rhombohedral ZrHfN2 (space group R-3m), (0001) biaxial strain, ε = -2.25%
functional: GGA-PBE
computed bandgap energy: 0.00 eV

triclinic V4BiAgO12 (space group P-1), at 5 gigapascals
functional: GGA-PBEsol
volume per atom: 11.6 Å³ per atom

GaAl3O6 (space group R-3), +1% biaxial strain in the (0001) plane
functional: DFT-LDA
elastic strain energy: 3.121 meV per atom
average in-plane stress (tensile positive): 5.330 GPa

cubic TlLiCl3 (space group Fm-3m)
functional: GGA-PBEsol
direction-averaged hole mass mh (harmonic mean): 0.509 m_0

In2NSe (space group R-3m)
functional: PET-OMat-S (machine-learned potential)
C44: 36.74 GPa
νH: 0.310
polycrystalline longitudinal sound velocity: 4.373 km/s
polycrystalline transverse sound velocity: 2.294 km/s
θD from the mean sound velocity: 287.8 K

monoclinic Co3LiNa2O6 (space group C2/m), (001) biaxial strain, ε = -3%
functional: GGA-PBE
a-axis length: 12.74 Å
lattice parameter b: 2.819 Å
unit-cell edge length c: 6.197 Å
crystal density: 5.048 g/cm^3
avg. NN distance rNN: 1.979 Å
d_min(O–first shell): 1.911 Å

tetragonal Ti2CaSr2O7 (space group I4mm), under uniaxial strain of +0.75% in the [001] direction
functional: GGA-PBE
strain averaged over the two transverse directions: -0.191 %

monoclinic TiCrCN (space group Cm), (001) biaxial strain, ε = -0.75%
functional: GGA-PBEsol
density of states N(E) averaged over approximately EF ± 0.4 eV: 0.415 states/eV per atom
maximum atom-resolved spin moment: 1.675 μ_B
elastic strain energy: 2.062 meV per atom
average in-plane stress (tensile positive): -4.707 GPa

cubic spinel Ge3N4
functional: GGA-PBE
volume per atom: 10.3 Å³ per atom

orthorhombic MoW2 (space group Cmme), (001) biaxial strain, ε = +3.6%
functional: r²SCAN
density of states N(E) averaged over approximately EF ± 0.2 eV: 0.467 states/eV per atom
elastic strain energy: 61.84 meV per atom
average in-plane stress (tensile positive): 16.26 GPa

monoclinic Sc4AsN3 (space group Cm)
functional: LAK
remark: doubtful: it includes the strain energy of another functional's geometry
enthalpy of formation: -1.55 eV per atom

hexagonal Co3Ti3GeSi2 (space group P-62m)
functional: SevenNet-0 (machine-learned potential)
G_VRH: 53.85 GPa
Hill Young's modulus EH: 146.8 GPa
C11: 233.0 GPa
C12: 139.6 GPa
C13: 153.8 GPa
C33: 256.4 GPa

SiGe (space group R3m)
functional: GGA-PBE
remark: without LO-TO splitting
highest Γ-point phonon frequency: 449 cm^-1
expt.: Si0.5Ge0.5 (diamond-type random alloy, Fd-3m): highest zone-centre phonon 490 cm⁻¹ (film, 300 K, Raman scattering)

CsCl-type LiAu (space group Pm-3m)
functional: GGA-PBEsol
a-axis length: 3.087 Å
crystal density: 11.51 g/cm^3
avg. NN distance rNN: 2.673 Å
d_min(Li–first shell): 2.673 Å
first-shell Li bond distance (max.): 2.673 Å

HoBi (space group Fm-3m), +1.5% shear strain between [110] and [001]
functional: GGA-PBEsol
remark: doubtful
density of states N(E) averaged over approximately EF ± 0.2 eV: 1.909 states/eV per atom
mean magnitude of the group velocity on the Fermi surface: 1.413 10⁵ m/s
spin polarisation near the Fermi level: -80.07 %
elastic strain energy: -14.07 meV per atom

trigonal LuF3 (space group P-3m1), at 4 gigapascals
functional: GW (G₀W₀@PBE)
remark: doubtful
computed direct gap Eg,dir: 7.472 eV

monoclinic Pd2GeSi (space group P21), (100) biaxial strain, ε = +1.5%
functional: GGA-PBE
density of states N(E) averaged over approximately EF ± 0.2 eV: 0.282 states/eV per atom

hcp Ag
functional: WC+SOC
density of states N(E) averaged over approximately EF ± 0.2 eV: 0.289 states/eV per atom
mean magnitude of the group velocity on the Fermi surface: 12.96 10⁵ m/s

trigonal SnSi5C6 (space group P3m1), (10-10) biaxial strain, ε = +1.5%
functional: r²SCAN
volume per atom: 11.5 Å³ per atom

antifluorite Mg2Sn (space group Fm-3m)
functional: WC
volume per atom: 25.5 Å³ per atom
expt.: volume 25.73 Å³/atom (diffraction)

orthorhombic GaAlMgO4 (space group Imma)
functional: GGA-PBEsol
computed bandgap energy: 3.90 eV

GaIn3Se3S, free-standing 2D crystal, biaxially strained in plane by +0.75%
functional: GGA-PBEsol
elastic strain energy: 0.869 meV per atom
avg. in-plane σ2D (tension > 0): 0.557 N/m

rock-salt ZrC, under uniaxial strain of +3% in the [001] direction
functional: RPBE
volume per atom: 13.5 Å³ per atom
expt.: unstrained ZrC (Fm-3m): volume 12.98 Å³/atom (298 K, diffraction)

tetragonal Hf2PbBaO6 (space group P4/mmm)
functional: GGA-PBEsol
remark: without LO-TO splitting
highest Γ-point phonon frequency: 762 cm^-1

cubic GaP (space group Pa-3)
functional: PET-OMat-S (machine-learned potential)
bulk modulus K: 71 GPa
expt.: GaP (F-43m): bulk modulus 88.7 GPa

hexagonal AlTi (space group P-6m2)
functional: SCAN
density of states N(E) averaged over approximately EF ± 0.2 eV: 0.785 states/eV per atom
mean magnitude of the group velocity on the Fermi surface: 3.887 10⁵ m/s
spin polarisation near the Fermi level: -26.45 %
maximum atom-resolved spin moment: 0.530 μ_B
energy per atom referenced to the CuPt-type structure: -74.55 meV per atom

monoclinic NiPt2IrSi4 (space group Pm), (100) biaxial strain, ε = +1.5%
functional: PET-OMat-S (machine-learned potential)
volume per atom: 14.7 Å³ per atom

CrTiZrN3 (space group Imm2), +0.5% biaxial strain in the (001) plane
functional: GGA-PBE
first-shell Cr bond distance (max.): 2.209 Å
out-of-plane strain ε⊥ for the (001) orientation: -0.382 %

trigonal MoWS3Te (space group P3m1), (0001) biaxial strain, ε = +1.5%
functional: DFT-LDA
computed bandgap energy: 0.28 eV

trigonal Ti3ZrS4Se4 (space group P3m1)
functional: r2SCAN+rVV10
computed bandgap energy: 0.00 eV

β′-ZnAg, (001) biaxial strain, ε = -2.25%
functional: LAK
density of states N(E) averaged over approximately EF ± 0.2 eV: 0.247 states/eV per atom
mean magnitude of the group velocity on the Fermi surface: 14.93 10⁵ m/s
average in-plane stress (tensile positive): -0.548 GPa

WMoSSe3 (space group P3m1)
functional: SCAN
remark: doubtful: it includes the strain energy of another functional's geometry
enthalpy of formation: -0.65 eV per atom